Calculated properties

When CsAgBr2 (space group Cmcm) is calculated with r²SCAN+rVV10, the mean atomic volume is 33.0 Å³/atom. Experimentally, it has a volume of 33.86 Å³/atom (diffraction).

We ran r²SCAN+D4 on zirconyl sulfate (ZrO(SO4)) (space group C2/c) and found that its mean atomic volume is 13.5 Å³/atom.

When InTaO3 (space group R-3) is calculated with DFT (r2SCAN), the mean atomic volume is 17.6 Å³/atom.

When LiFeIr2 (space group P4/mmm) is calculated with DFT (r2SCAN), the mean atomic volume is 12.6 Å³/atom.

When CsTl3F4 (space group R3m) is calculated with DFT (r2SCAN), the mean atomic volume is 24.6 Å³/atom.

When HoPd2Tl (space group Fm-3m) is calculated with DFT (r2SCAN), the mean atomic volume is 19.4 Å³/atom.

We ran BEEF-vdW on Ca4N (space group P-3m1) and found that its mean atomic volume is 31.0 Å³/atom.

When GaSCl (space group Pmn21) is calculated with r²SCAN+rVV10, the mean atomic volume is 23.7 Å³/atom.

When RbLaSe3 (space group Pmmn) is calculated with r²SCAN+rVV10, the mean atomic volume is 31.2 Å³/atom.

We ran r²SCAN+rVV10 on YZr2As3 (space group P-3m1) and found that its mean atomic volume is 21.4 Å³/atom.

When BaAg2Bi2 (space group Cmmm) is calculated with DFT (r2SCAN), the mean atomic volume is 30.0 Å³/atom.

We ran DFT (r2SCAN) on NaOH (space group P21) and found that its mean atomic volume is 9.8 Å³/atom. When NaOH (P21/m) is measured, the volume is 10.98 Å³/atom (diffraction).